compound & space group & system & functional & remark & result & experimental value \\
\hline
hexagonal ZnCd2Cs3As3 & P-62m, #189 & - & HSEsol & - & volume 32.5 Å³ per atom & - \\
cubic AlZnRhTi & F-43m, #216 & - & r²SCANh & - & volume 14.2 Å³ per atom & - \\
Cs3AuSn4 & R3m & - & HSE06 hybrid DFT & - & calculated band gap 1.41 eV & - \\
tetragonal SnCuTa2As4 & I-42m, #121 & nonmagnetic calculation & r2SCAN meta-GGA & - & bulk modulus 66 GPa & - \\
trigonal TiSBr & P3m1, #156 & double counting: following, kelvin: 600 & PBEsol+DMFT at 600 K, paramagnetic & - & paramagnet's gap by DMFT 0.0 eV; mass enhancement by DMFT 1.7; electronic heat capacity coefficient γ by DMFT, per formula unit 27.2 mJ/(mol K²); paramagnet's largest lasting local moment along one axis by DMFT 0.6 μB; largest instantaneous local moment along one axis by DMFT 1.53 μB & - \\
CoFeF6 & R-3 & - & HSE06 hybrid DFT & - & calculated band gap 4.09 eV & - \\
Cs2TlCuF6 & Fm-3m & - & r²SCAN+rVV10 & - & formation energy -2.42 eV per atom & - \\
MnBr2 & P-3m1 & - & HSE06 hybrid DFT & - & calculated band gap 4.57 eV & MnBr2 (P-3m1): band gap 5.1 eV (film, 2 layers, 1.7 K, scanning tunnelling spectroscopy) \\
TaWOs & I4mm & - & r2SCAN meta-GGA & - & bulk modulus 306 GPa & - \\
ReRu & Pmma & - & PBEsol, fully quasi-harmonic & - & mean linear thermal expansion at 300 K in the full quasi-harmonic approximation by PBEsol 5.6 10⁻⁶/K & - \\
CoPa2O6 & Pbcn & - & r²SCAN+U & - & shear modulus 59 GPa; Young's modulus 160 GPa & - \\
orthorhombic Sc2BaOF6 & Cmcm, #63 & - & r2SCAN meta-GGA & - & formation energy -4.17 eV per atom & - \\
K2NiPdF6 & P4/mmm & - & r²SCAN+U & - & formation energy -2.39 eV per atom & - \\
hexagonal silicon & P6122, #178 & gap: HSE06, wavelength: 589, thickness: 500 & r²SCAN with independent particles and HSE06's gap, at 589 nm & - & refractive index at 589 nm, if that lies below the direct gap 3.54; birefringence at 589 nm, if that lies below the direct gap 0.031 & - \\
hexagonal ZnNiGd & P-62m, #189 & - & DFT (PBE) & - & volume 18.4 Å³ per atom & - \\
tetragonal FeCuCa2O3S & P4/nmm, #129 & - & r2SCAN meta-GGA & - & largest atomic moment 3.59 μB; magnetisation 0.00 T; lead of parallel spins over the best other order -283 meV per magnetic atom & FeCuCa2O3S (P-42m): ordered moment 3.78 μB (for Fe, 8 K, neutron powder diffraction) \\
tetragonal ZnMgRb2Br6 & P4/m, #83 & - & DFT (PBEsol) & - & formation energy -1.37 eV per atom & - \\
orthorhombic LuB2C2 & Pbam, #55 & - & r2SCAN meta-GGA & - & density 7.38 g/cm³; energy above competing phases -11 meV/atom; cohesive energy 6.90 eV/atom; states at Fermi level 0.16 per eV per atom & - \\
CsCdAs & P63/mmc & - & HSE06 hybrid DFT & - & calculated least direct gap 0.47 eV & - \\
CsCl-type osmium monosilicide & - & - & DFT (PBE) & - & net magnetic moment 0.00 μB per atom & - \\
monoclinic Cu6NaAs2Se & Cm, #8 & - & r2SCAN meta-GGA & - & formation energy -0.15 eV per atom & - \\
alpha-Ga4GeO8 & C2/m & - & r2SCAN meta-GGA & - & net magnetic moment 0.00 μB per atom & - \\
scheelite-type strontium chromate & - & - & r2SCAN meta-GGA & - & volume 13.8 Å³ per atom & SrCrO4 (P21/c): volume 14.26 Å³/atom (diffraction) \\
double perovskite RuCoLa2O6 & - & - & r²SCAN+U & - & density 7.08 g/cm³; energy above competing phases -27 meV/atom & - \\
cubic BeC2N2 & P-43m, #215 & - & HSE06 hybrid DFT & - & calculated least direct gap 8.04 eV & - \\
orthorhombic Al3Na2F11 & Cmcm, #63 & - & r²SCAN+rVV10 & - & formation energy -3.65 eV per atom & - \\
orthorhombic Bi5TiTb3 & Imm2, #44 & - & r²SCAN+rVV10 & 4f moments left out; the magnetic order is undecided & largest atomic moment 1.21 μB; magnetisation 0.07 T; size of the spin polarisation at Fermi level 46 %; lead of parallel spins over the best other order 1 meV per magnetic atom & - \\
tetragonal Sn2Co3Zr2 & P-4m2, #115 & - & r2SCAN meta-GGA & - & calculated band gap 0.00 eV & - \\
trigonal SnZnGd & P3m1, #156 & - & r2SCAN meta-GGA & - & formation energy -0.59 eV per atom & - \\
monoclinic ZrSc2S5 & C2/m, #12 & - & r2SCAN meta-GGA & - & formation energy -2.02 eV per atom & - \\
orthorhombic IrCuO4 & Cmmm, #65 & - & r2SCAN meta-GGA & - & net magnetic moment 0.00 μB per atom & - \\
tetragonal Sn2Pt2MnNb & I-42d, #122 & - & DFT (PBE) & - & volume 20.6 Å³ per atom & - \\